Simulation summary

Crystal  Symmetry  Case  Method  Remark  Result  measured
tetragonal Ta₃Al₂ (100) surface  P4/mbm  10.4 Å film  HSE06 hybrid DFT  -  calculated VBM–CBM gap 0.00 eV  -
As₂O₃  -  sheet  DFT-LDA  -  IP 6.26 eV  -
Cs4Bi2O5  Cm  -  r2SCAN meta-GGA  doubtful: two programs disagree under PBEsol  m_e* 1.26 mₑ  -
rhombohedral Ta₂W₂Mo  R3̄m  -  r2SCAN meta-GGA  -  lattice parameter a 4.551 angstrom; cell parameter along the c axis 13.81 angstrom  -
1T-SnSe₂  -  iridium dopant on a tin site, 1 in 9  optB88-vdW  -  energy of substitution -0.22 eV  -
trigonal TaGe₂  P3₂12  cobalt dopant on a germanium site, 1 in 18  SevenNet-l3i5 (machine-learned potential)  -  energy of substitution 0.23 eV  -
L12 TiPt₃  Pm3̄m  -  vdW-DF-cx  -  DOS within ~0.4 eV of E_F 0.762 states/eV per atom  -
cubic La₄Po₃Te  Pm3̄m  -  r2SCAN meta-GGA  -  DOS within ~0.4 eV of E_F 0.718 states/eV per atom; ΔE_mix vs. Fm3̄m LaPo and Fm3̄m LaTe 5.589 meV/atom  -
InBi  Pmmn  -  DFT (PBEsol)  -  average volume per atom 29.0 Å3/atom  InBi (P4/nmm): volume 29.88 Å³/atom (diffraction)
LaRhIn  P-62m  (10-10) surface, 6.5 Å film  MS0  -  workfunction 2.77 eV  -
rhombohedral Ti₂TaNbC₄  R3̄m  -  r2SCAN meta-GGA  -  lattice parameter a 3.119 angstrom; cell parameter along the c axis 30.49 angstrom  -
tetragonal Hf₂ZnIn (110) surface  P4/mmm  4.3 Å film  MS-PBEl  -  DOS within ~0.2 eV of E_F 1.643 states/eV per atom  -
CaAgCuSi₂  -  (100) film, about 8 Å thick  DFT (PBEsol)  -  lattice parameter a 4.111 angstrom; unit cell dimension b 10.16 angstrom; avg. NN distance r_NN 2.507 angstrom; out-of-plane distance between the outermost atoms 6.478 angstrom  -
AuBi  Fddd  (010) surface, 9.1 Å film  r2SCAN meta-GGA  -  avg. NN distance r_NN 2.839 angstrom; extent of the slab's atomic coordinates along the surface normal 7.204 angstrom; smallest interatomic separation 2.782 angstrom  -
tetragonal CrPdAu₂  P4/mmm  neutral antisite gold on the palladium sublattice, 32-atom cell, from the pure elements  DFT (PBEsol)  -  E_f 0.43 eV  -
monoclinic CuIrS₂  C2/m  -  HSE06 hybrid DFT  -  formation enthalpy -0.44 eV atom⁻¹  -
hexagonal Y₃NiGa₃Sn₂ (101̄0) surface  P6̄2m  12.4 Å film  HSE06 hybrid DFT  -  workfunction 3.45 eV  -
monoclinic Ca₂AlNbO₆  P2₁/c  -  HSE06 hybrid DFT  -  lattice parameter a 5.354 angstrom; unit cell dimension b 5.416 angstrom; cell parameter along the c axis 9.287 angstrom; crystallographic density D_x 4.462 g/cm3; avg. NN distance r_NN 2.007 angstrom; angle between the a and c axes of the conventional cell 125.1 °  a = 5.378, b = 5.416 Å (diffraction, on the paper's own axes)
Rb2K2BeAs2  R-3m  (11-20) surface, 14.2 Å film  HSE06 hybrid DFT  -  IP 2.92 eV  -
trigonal Ti₄CP₂N  P3̄m1  -  r2SCAN meta-GGA  -  average volume per atom 12.4 Å3/atom  -
MgCo₃Al₂  -  (110) film, about 8 Å thick, with In for the outermost Al  DFT (PBEsol)  -  net spin moment 0.26 μ_B/atom  -
HfTe2Cl2  C2/m  (110) surface, 10.7 Å film  DFT (PBEsol)  -  surface energy per unit area 0.12 J/m²  -
Mo₅S₇SeTe₂  -  iodine dopant on a tellurium site (site 2 of 2) in a sheet, 16.7% I  HISS  doubtful  EA 4.21 eV  -
orthorhombic ZrMo₂VS₈  Pmm2  chlorine dopant on a sulfur site (next to 2 Mo and 1 V), 1 in 16  r²SCAN+rVV10+SOC  -  energy of substitution -0.50 eV  -
hexagonal La₂Ni₂GeSi (112̄0) surface  P6̄m2  8.1 Å film  HISS  -  DOS within ~0.2 eV of E_F 0.701 states/eV per atom  -
β-MoGe₂  I4/mmm  nickel dopant on a germanium site, 1 in 18  DFT (PBEsol)  -  energy of substitution 1.19 eV  -
monoclinic Cs₂KRbTe₄Se₂  Cm  -  HSE06 hybrid DFT  -  crystallographic density D_x 4.093 g/cm3; avg. NN distance r_NN 2.995 angstrom; lattice parameter a 11.79 angstrom; unit cell dimension b 8.579 angstrom; cell parameter along the c axis 8.495 angstrom; angle between the a and c axes of the conventional cell 90.24 °  -
MnAu3  I4/mmm  (100) surface, 6.0 Å film  DFT (PBEsol)  -  surface energy per unit area 1.39 J/m²  -
tetragonal V₅CrPd₂  P4̄m2  -  SevenNet-l3i5 (machine-learned potential)  -  formation enthalpy -0.11 eV atom⁻¹  -
tetragonal Mg₂HfZrRh₂Ga₂  P4̄m2  -  r2SCAN meta-GGA  -  DOS within ~0.4 eV of E_F 0.418 states/eV per atom; ΔE_mix vs. F4̄3m MgHfRhGa and F4̄3m MgZrRhGa -0.756 meV/atom  -
trigonal HfWSi₂C₄  P3m1  -  PET-MAD-S 1.6 (machine-learned potential)  doubtful: the cell is unstable against strain in DFT  elastic stiffness coefficient c44 49.79 GPa; Poisson's ratio ν_H in the Hill approximation 0.310; longitudinal sound velocity v_l (polycrystalline) 6.303 km/s; transverse elastic wave velocity in the polycrystal 3.307 km/s; Debye temperature (elastic) 477.5 K  -
monoclinic Sr₂Pd₂Bi₃ (100) surface  C2/m  5.3 Å film  WC  -  DOS within ~0.2 eV of E_F 0.244 states/eV per atom  -